We ran hybrid DFT (HSE06) on the (110) surface of Sr3CuIrO6 (C2/c) (ending in Cu over O, from the bulk band edges) and found that its conduction band minimum below the vacuum level is 2.90 eV. When tetragonal zircon VBiO4(101) (#141) (Bi termination above 2 O, from the bulk band edges) is calculated with hybrid DFT (HSE06), the conduction band minimum below the vacuum level is 2.82 eV. When the (111) surface of PbTe2 (Pa-3) (ending in half a plane of Pb over Te, from the bulk band edges) is calculated with hybrid DFT (HSE06), the conduction band minimum below the vacuum level is 3.00 eV. When ZrMg2O4(20-1) (#12) (O termination above Mg, from the bulk band edges) is calculated with DFT (r2SCAN), the conduction band minimum below the vacuum level is 1.44 eV. We ran r²SCAN+rVV10 on the (110) surface of Ba2TeSe5 (Cm) (ending in Se over BaSe2, from the bulk band edges) and found that its conduction band minimum below the vacuum level is 4.25 eV. When ZrO2(100) (#137) (a half layer of ZrO2 termination above ZrO2, from the bulk band edges) is calculated with DFT (r2SCAN), the conduction band minimum below the vacuum level is 1.99 eV. Measurements on ZrO2 (phase not stated) find an electron affinity of 2.5 eV. When BaN3Cl(010) (#11) (BaN3Cl termination above BaN3Cl, from the bulk band edges) is calculated with hybrid DFT (HSE06), the conduction band minimum below the vacuum level is 1.27 eV. When the (10-10) surface of 2H-CuScO2 (P63/mmc) (ending in CuO2 over 2 Sc, from the bulk band edges) is calculated with DFT (r2SCAN), the conduction band minimum below the vacuum level is 2.50 eV. When C14H8AgN5(11-1) (#15) (2 H termination above 2 C, from the bulk band edges) is calculated with hybrid DFT (HSE06), the conduction band minimum below the vacuum level is 2.95 eV. We ran DFT (r2SCAN) on BaF4(101) (#11) (0.5 F (out of 2 F) termination above 1.5 F (out of 2 F) and Ba, from the bulk band edges) and found that its conduction band minimum below the vacuum level is 6.24 eV. When lanarkite-type MoPb2O5(100) (O termination above Mo, from the bulk band edges) is calculated with hybrid DFT (HSE06), the conduction band minimum below the vacuum level is 4.19 eV. When Zn5SeS4(100) (#119) (Zn5SeS4 termination above Zn5SeS4, from the bulk band edges) is calculated with hybrid DFT (HSE06), the conduction band minimum below the vacuum level is 3.53 eV. We ran r²SCAN+rVV10 on the (101) surface of orthorhombic GeS (Pnma) (ending in half a plane of Ge over Ge and S, from the bulk band edges) and found that its conduction band minimum below the vacuum level is 3.84 eV. In the lab, GeS (Pnma) shows an electron affinity of 4.11 eV (photoemission ionisation energy minus band gap). When AlZn2CuS4(001) (#121) (a half layer of Zn termination above 2 S, from the bulk band edges) is calculated with DFT (r2SCAN), the conduction band minimum below the vacuum level is 2.95 eV. When the (10-1) surface of Ba2SiTe2Se2 (P21/m) (ending in Ba over Te, from the bulk band edges) is calculated with hybrid DFT (HSE06), the conduction band minimum below the vacuum level is 2.16 eV. We ran hybrid DFT (HSE06) on Ge4TeSe3(100) (#31) (Ge2TeSe termination above Ge2Se2, from the bulk band edges) and found that its conduction band minimum below the vacuum level is 3.78 eV.